Calculated properties

As measured, Ho2S3 (P21/m) has a band gap of 2.58 eV (monoclinic). Calculations on Ho2S3 (space group P21/m) with hybrid DFT (HSE06) (remark: 4f levels left out) yield a calculated direct band gap of 2.30 eV.
Calculations on K$_{3}$CeTm$_{3}$S$_{8}$ (space group R-3m) with r2SCAN+rVV10 (remark: 4f levels left out) yield a calculated direct band gap of 1.45 eV.
With hybrid DFT (HSE06), we obtain for CsCeSn$_{2}$Cl$_{8}$ (space group P-1) a calculated direct band gap of 4.42 eV.
With hybrid DFT (HSE06), we obtain for C8H8DyNO9 (space group P-1) (remark: 4f levels left out) a calculated direct band gap of 3.93 eV.
Calculations on CaAm$_{2}$(BO$_{3}$)$_{2}$ (space group C2/m) with hybrid DFT (HSE06) yield a calculated direct band gap of 0.96 eV.
Calculations on Ni$_{2}$TiO$_{4}$ (space group Fd-3m) with hybrid DFT (HSE06) yield a calculated direct band gap of 4.76 eV.
Calculations on LiBaNpN$_{3}$ (space group Cmcm) with hybrid DFT (HSE06) yield a calculated direct band gap of 2.41 eV.
With hybrid DFT (HSE06), we obtain for K$_{4}$AgF$_{5}$ (space group I4/m) a calculated direct band gap of 4.91 eV and a calculated band gap with SOC of 4.74 eV.
Calculations on NaTl$_{2}$IrF$_{6}$ (space group Fm-3m) with hybrid DFT (HSE06) yield a calculated direct band gap of 3.65 eV, a calculated band gap with SOC of 3.09 eV and a calculated E$_{g}$^dir (with SOC) of 3.09 eV.
Calculations on Bi$_{2}$ZnFeO$_{6}$ (space group R3) with hybrid DFT (HSE06) yield a calculated direct band gap of 1.18 eV and a calculated band gap with SOC of 0.98 eV.
With hybrid DFT (HSE06), we obtain for CaZr2F10 (space group C2/c) a calculated direct band gap of 8.20 eV and a calculated band gap with SOC of 8.19 eV.
Calculations on Na$_{3}$PaGe$_{2}$Te$_{6}$ (space group C2/m) with hybrid DFT (HSE06) yield a calculated direct band gap of 1.71 eV, a calculated band gap with SOC of 1.48 eV and a calculated E$_{g}$^dir (with SOC) of 1.56 eV.
Calculations on BaPu$_{4}$S$_{8}$ (space group C2/m) with hybrid DFT (HSE06) yield a calculated direct band gap of 0.56 eV.
Calculations on RbFeZrSe3 (space group P21/m) with hybrid DFT (HSE06) yield a calculated direct band gap of 0.92 eV.
Calculations on Cs$_{6}$AuH$_{3}$Br$_{2}$ (space group C2/m) with hybrid DFT (HSE06) yield a calculated direct band gap of 3.25 eV, a calculated band gap with SOC of 3.20 eV and a calculated E$_{g}$^dir (with SOC) of 3.20 eV.
Calculations on Na$_{2}$TiO$_{2}$S (space group C2/c) with hybrid DFT (HSE06) yield a calculated direct band gap of 3.89 eV and a calculated band gap with SOC of 3.89 eV.
Calculations on K$_{2}$TlYO$_{4}$ (space group P2/m) with hybrid DFT (HSE06) yield a calculated direct band gap of 2.89 eV, a calculated band gap with SOC of 2.63 eV and a calculated E$_{g}$^dir (with SOC) of 2.86 eV.
Calculations on Sr$_{2}$AgTcO$_{6}$ (space group P2$_{1}$/c) with DFT (r2SCAN) yield a calculated direct band gap of 0.63 eV.
Calculations on CuFeAlO$_{4}$ (space group P4$_{1}$22) with hybrid DFT (HSE06) yield a calculated direct band gap of 2.36 eV.
With hybrid DFT (HSE06), we obtain for LiCrO2 (space group Fd-3m) a calculated direct band gap of 4.96 eV.
Measurements on Tl2S (R3) find a band gap of 1.12 eV (anti-CdI2-type superstructure, optical absorption). Calculations on Tl2S (space group R3) with r2SCAN+rVV10 yield a calculated direct band gap of 1.29 eV and a calculated band gap with SOC of 1.04 eV.
With hybrid DFT (HSE06), we obtain for Ag3RuF8 (space group C222) a calculated direct band gap of 0.21 eV.
Calculations on Tm$_{2}$CBrCl (space group P3m1) with hybrid DFT (HSE06) (remark: 4f levels left out) yield a calculated direct band gap of 1.74 eV.
Calculations on CsAuSe$_{3}$ (space group C2/c) with hybrid DFT (HSE06) yield a calculated direct band gap of 2.03 eV, a calculated band gap with SOC of 1.71 eV and a calculated E$_{g}$^dir (with SOC) of 1.96 eV.
Experiment gives SnTe (Fm-3m) a band gap of 0.2 eV. Experiment gives SnTe (NaCl type, Fm-3m) a band gap of 0.18 eV (at L). With GW (G0W0 from HSE06), we obtain for SnTe (space group Pnma) a calculated direct band gap of 1.06 eV, a quasiparticle weight at the valence band maximum of 0.78, a Z$_{CBM}$ of 0.79, a calculated band gap with SOC of 0.56 eV and a calculated E$_{g}$^dir (with SOC) of 0.95 eV.
In experiments on BaSi2 (Pnma), the band gap is 1.3 eV (orthorhombic BaSi2 type, 300 K, indirect). In experiments on BaSi2 (Pnma), the smallest direct gap is 1.39 eV (film, 500 nm, 295 K, direct absorption edge from photocurrent spectrum). Calculations on orthorhombic BaSi$_{2}$ with hybrid DFT (HSE06) yield a calculated direct band gap of 1.40 eV and a calculated band gap with SOC of 1.28 eV.
Calculations on NbC$_{2}$H$_{6}$SeCl$_{5}$ (space group Cmc2$_{1}$) with r2SCAN+rVV10 yield a calculated direct band gap of 1.89 eV.
Calculations on C$_{13}$H$_{13}$ClN$_{4}$O (space group P-1) with hybrid DFT (HSE06) yield a calculated direct band gap of 3.59 eV and a calculated band gap with SOC of 3.58 eV.
With hybrid DFT (HSE06), we obtain for Li3Pb2PaS6 (space group C2/m) a calculated direct band gap of 2.44 eV, a calculated band gap with SOC of 2.23 eV and a calculated E$_{g}$^dir (with SOC) of 2.32 eV.
Calculations on C$_{13}$H$_{9}$N$_{3}$O (space group Cc) with hybrid DFT (HSE06) yield a calculated direct band gap of 2.36 eV and a calculated band gap with SOC of 2.33 eV.
With hybrid DFT (HSE06), we obtain for AcRhTcO$_{6}$ (space group P312) a calculated direct band gap of 1.26 eV.
Measurements on Cu3N (Pm-3m) find a band gap of 1.75 eV. Measurements on Cu3N (cubic anti-ReO3, Pm-3m) find a smallest direct gap of 1.68 eV (film, 300 K, FTIR transmission and reflection). Calculations on Cu3N (space group Pm-3m) with hybrid DFT (HSE06) yield a calculated direct band gap of 1.60 eV and a calculated band gap with SOC of 0.80 eV.